Computed values

[PBE] LiScO2 (#187): elastic Debye temperature = 646.1 K
[rev-vdW-DF2] InAlN2 (R3m): volume = 13.2 Å³ per atom
[SevenNet-l3i5 (machine-learned potential)] NiAs-type CrTe, -1.2% biaxial strain in the (11-20) plane: volume = 23.0 Å³ per atom [expt.: unstrained CrTe (P63/mmc): volume 21.31 Å³/atom (diffraction)]
[LDA] CaHgBi (#216): density of states within about 0.2 eV of the Fermi level = 0.680 states/eV per atom, mean Fermi velocity = 4.793 10⁵ m/s
[PBE] ordered CoGe0.5Si0.5 (#4), -0.5% uniaxial strain along [010]: lattice constant a = 4.535 Å, lattice constant b = 4.508 Å, lattice constant c = 4.551 Å, density = 7.802 g/cm³, mean distance to the nearest neighbour = 2.338 Å, shortest distance from Si to its first shell of neighbours = 2.319 Å
[rVV10] MnSb2Se4 (#12), no spin: density of states within about 0.4 eV of the Fermi level = 1.049 states/eV per atom, energy relative to the ferromagnetic start = 1287 meV per Mn atom
[PBE] BaCaTi2O6 (Pmm2): volume = 13.0 Å³ per atom
[PBEsol] HgSbSeS2, two-dimensional structure, +3.2% biaxial strain in its plane: mean distance to the nearest neighbour = 2.415 Å, height between the outermost atoms = 5.268 Å, shortest distance from S to its first shell of neighbours = 2.359 Å